How well do first-principles methods describe NaCo(SO4)F·2H2O (P21/m)?

### Volume
| source | value | notes |
|---|---|---|
| r2SCAN+U | 9.74 Å³/atom | calculated |
| lab | 9.90 Å³/atom | 298 K, diffraction |